Q: What does GGA-PBE give for hcp scandium in P6_3/mmc, hexagonal?
A: The near-Fermi-level density of states (DOS, window half-width ≈ 0.2 eV) is 2.012 states/eV per atom, the intraband plasma frequency ωp (isotropic average) is 3.771 eV, the in-plane Drude plasma frequency is 3.082 eV, the c-axis Drude plasma frequency is 4.866 eV, the bulk resistivity × MFP, directional mean is 9.037 10⁻¹⁶ Ω m² and the basal-plane ρλ is 14.17 10⁻¹⁶ Ω m².

Q: What does PBE+D3(BJ) give for triclinic InSbTe3 in P-1, triclinic?
A: The near-Fermi-level density of states (DOS, window half-width ≈ 0.2 eV) is 0.283 states/eV per atom.

Task: estimate the WC result for tetragonal Na4CuTl3 in P-4m2, tetragonal.
Answer: near-Fermi-level density of states (DOS, window half-width ≈ 0.2 eV) 0.394 states/eV per atom

Q: What does DFT-LDA give for tetragonal Na3Ag2 in P4/mmm, tetragonal?
A: The near-Fermi-level density of states (DOS, window half-width ≈ 0.2 eV) is 0.272 states/eV per atom.

Task: estimate the DFT-LDA result for monoclinic Ni3In2Sb2 in C2/m, monoclinic (+3% shear strain between [100] and [010]).
Answer: near-Fermi-level density of states (DOS, window half-width ≈ 0.2 eV) 0.495 states/eV per atom

Task: estimate the optB88-vdW result for monoclinic molybdenum diphosphide in C2/m, monoclinic (+1.12% shear strain between [010] and [001]).
Answer: near-Fermi-level density of states (DOS, window half-width ≈ 0.2 eV) 0.242 states/eV per atom

Task: estimate the GGA-PBEsol result for Sr2TiRuO6 in P4/mmm (-1.2% biaxial strain in the (100) plane).
Answer: near-Fermi-level density of states (DOS, window half-width ≈ 0.2 eV) 0.359 states/eV per atom, electron spin polarization in an energy window around EF 12.19 % and maximum atom-resolved spin moment 0.336 μB

Q: What does optB88-vdW give for hexagonal TaWS4 in P-6m2, hexagonal (+1% biaxial strain in the (0001) plane, other dimensions held)?
A: The near-Fermi-level density of states (DOS, window half-width ≈ 0.2 eV) is 0.409 states/eV per atom, the energy difference ΔE with respect to the unstrained lattice is 3.193 meV atom⁻¹ and the average in-plane stress (σxx + σyy)/2 (tensile > 0) is 2.656 GPa.

Task: estimate the DFT-LDA result for cubic CoCu in Pm-3m, cubic.
Answer: near-Fermi-level density of states (DOS, window half-width ≈ 0.2 eV) 0.842 states/eV per atom, avg. Fermi velocity vF 3.249 10⁵ m/s, electron spin polarization in an energy window around EF -69.52 % and maximum atom-resolved spin moment 1.425 μB

Task: estimate the PW91 result for Nb2GeAs in P63/mmc.
Answer: near-Fermi-level density of states (DOS, window half-width ≈ 0.2 eV) 0.562 states/eV per atom

Task: estimate the GGA-PBE result for orthorhombic PtNiSi2 in Pmn2_1, orthorhombic (-1% biaxial strain in the (001) plane).
Answer: near-Fermi-level density of states (DOS, window half-width ≈ 0.2 eV) 0.282 states/eV per atom, energy difference ΔE with respect to the unstrained lattice 2.438 meV atom⁻¹ and average in-plane stress (σxx + σyy)/2 (tensile > 0) -2.806 GPa

Q: What does DFT-LDA give for rhombohedral dichromium tritelluride in R-3, rhombohedral?
A: The near-Fermi-level density of states (DOS, window half-width ≈ 0.2 eV) is 0.329 states/eV per atom, the electron spin polarization in an energy window around EF is 45.64 % and the maximum atom-resolved spin moment is 3.165 μB.
Experiment gives Cr2Te3 (P-31c) an ordered moment of 2.78 μB (for Cr, the largest of three Cr sites, by neutron scattering, on a single crystal).

Q: What does PBE+D3(BJ) give for orthorhombic MgSnO2I2 in Pmm2, orthorhombic?
A: The near-Fermi-level density of states (DOS, window half-width ≈ 0.2 eV) is 0.186 states/eV per atom.

Task: estimate the GGA-PBEsol result for hexagonal MnVC2 in P-6m2, hexagonal (-2% uniaxial strain along [0001]).
Answer: near-Fermi-level density of states (DOS, window half-width ≈ 0.2 eV) 0.414 states/eV per atom, avg. Fermi velocity vF 2.359 10⁵ m/s, energy difference ΔE with respect to the unstrained lattice 7.385 meV atom⁻¹ and uniaxial stress (tension positive) -14.09 GPa

Task: estimate the r²SCAN result for NiSc in Pm-3m (+1.5% biaxial strain in the (001) plane) (remark: doubtful: the k-mesh, or the interpolation on it, may be too coarse).
Answer: near-Fermi-level density of states (DOS, window half-width ≈ 0.2 eV) 0.634 states/eV per atom

Task: estimate the r²SCAN result for tetragonal HgPb2 in I4/mcm, tetragonal (on the lattice of RhPb2).
Answer: near-Fermi-level density of states (DOS, window half-width ≈ 0.2 eV) 0.360 states/eV per atom

Q: What does GGA-PBEsol give for tetragonal TiYAl2O6 in P4/mmm, tetragonal (at 20 GPa)?
A: The near-Fermi-level density of states (DOS, window half-width ≈ 0.2 eV) is 0.266 states/eV per atom, the electron spin polarization in an energy window around EF is 98.38 % and the maximum atom-resolved spin moment is 0.942 μB.

Q: What does vdW-DF-cx give for rhombohedral Mn2Ni4TlGa in R-3m, rhombohedral?
A: The near-Fermi-level density of states (DOS, window half-width ≈ 0.2 eV) is 0.640 states/eV per atom, the electron spin polarization in an energy window around EF is -22.41 % and the maximum atom-resolved spin moment is 3.451 μB.

Task: estimate the DFT-LDA result for orthorhombic Ag6SiSb in Pmm2, orthorhombic.
Answer: near-Fermi-level density of states (DOS, window half-width ≈ 0.2 eV) 0.251 states/eV per atom

Q: What does WC give for Zn3TlPAs2 in P-6m2?
A: The near-Fermi-level density of states (DOS, window half-width ≈ 0.2 eV) is 0.464 states/eV per atom.

Q: What does GGA-PBE give for monoclinic CoCuAl5 in Cm, monoclinic?
A: The near-Fermi-level density of states (DOS, window half-width ≈ 0.2 eV) is 0.440 states/eV per atom.

Q: What does GGA-PBE give for Pt2Si3 in P63/mmc (+0.8% biaxial strain in the (0001) plane)?
A: The near-Fermi-level density of states (DOS, window half-width ≈ 0.2 eV) is 0.312 states/eV per atom, the energy difference ΔE with respect to the unstrained lattice is 2.006 meV atom⁻¹ and the average in-plane stress (σxx + σyy)/2 (tensile > 0) is 2.469 GPa.

Task: estimate the rev-vdW-DF2 result for monoclinic NbWTe4 in Cm, monoclinic.
Answer: near-Fermi-level density of states (DOS, window half-width ≈ 0.2 eV) 0.542 states/eV per atom

Q: What does r²SCAN give for CsCl-type osmium monosilicide?
A: The near-Fermi-level density of states (DOS, window half-width ≈ 0.2 eV) is 0.133 states/eV per atom.

Task: estimate the revPBE result for body-centered cubic metallic silver.
Answer: near-Fermi-level density of states (DOS, window half-width ≈ 0.2 eV) 0.284 states/eV per atom and avg. Fermi velocity vF 14.04 10⁵ m/s

Q: What does PW91 give for trigonal ordered MnS0.5Te0.5 in P3m1, trigonal (remark: not the ground state)?
A: The near-Fermi-level density of states (DOS, window half-width ≈ 0.2 eV) is 0.663 states/eV per atom, the avg. Fermi velocity vF is 1.595 10⁵ m/s, the electron spin polarization in an energy window around EF is -58.47 % and the maximum atom-resolved spin moment is 4.224 μB.

Task: estimate the DFT-LDA result for hexagonal TaWN2 in P-6m2, hexagonal.
Answer: near-Fermi-level density of states (DOS, window half-width ≈ 0.2 eV) 0.416 states/eV per atom and avg. Fermi velocity vF 5.608 10⁵ m/s

Task: estimate the r²SCAN result for hexagonal ordered Hf0.5Zr0.5 in P-6m2, hexagonal (+3% biaxial strain in the (0001) plane).
Answer: near-Fermi-level density of states (DOS, window half-width ≈ 0.2 eV) 0.735 states/eV per atom and avg. Fermi velocity vF 3.902 10⁵ m/s

Task: estimate the SCAN result for trigonal PbGe in P3m1, trigonal (on the lattice of SnGe).
Answer: near-Fermi-level density of states (DOS, window half-width ≈ 0.2 eV) 0.241 states/eV per atom

Q: What does GGA-PBEsol give for cubic Pd3Fe in Pm-3m, cubic (on the lattice of Ni3Fe)?
A: The near-Fermi-level density of states (DOS, window half-width ≈ 0.2 eV) is 1.004 states/eV per atom, the avg. Fermi velocity vF is 3.247 10⁵ m/s, the electron spin polarization in an energy window around EF is -47.94 %, the isotropic shear modulus μ (Hill approximation) is 195.6 GPa, the Hill Young's modulus EH is 534.7 GPa and the elastic stiffness c11 is 805.3 GPa.

Q: What does WC give for cubic MnZn in Pm-3m, cubic (+2% biaxial strain in the (110) plane, other dimensions held)?
A: The near-Fermi-level density of states (DOS, window half-width ≈ 0.2 eV) is 0.526 states/eV per atom, the avg. Fermi velocity vF is 3.022 10⁵ m/s, the electron spin polarization in an energy window around EF is -8.90 %, the maximum atom-resolved spin moment is 3.010 μB, the energy difference ΔE with respect to the unstrained lattice is 8.950 meV atom⁻¹ and the average in-plane stress (σxx + σyy)/2 (tensile > 0) is 5.527 GPa.
When unstrained Mn0.50Zn0.50 (alloy, β1, CsCl type, Pm-3m) is measured, the ordered moment is 3.4 μB (for Mn, canted, total Mn moment, neutron diffraction).

Q: What does PW91 give for tetragonal W2CoAl5 in P4/mmm, tetragonal (+1.5% uniaxial strain along [100])?
A: The near-Fermi-level density of states (DOS, window half-width ≈ 0.2 eV) is 0.417 states/eV per atom, the electron spin polarization in an energy window around EF is -53.27 %, the maximum atom-resolved spin moment is 1.246 μB, the energy difference ΔE with respect to the unstrained lattice is 1.524 meV atom⁻¹ and the uniaxial stress (tension positive) is 2.228 GPa.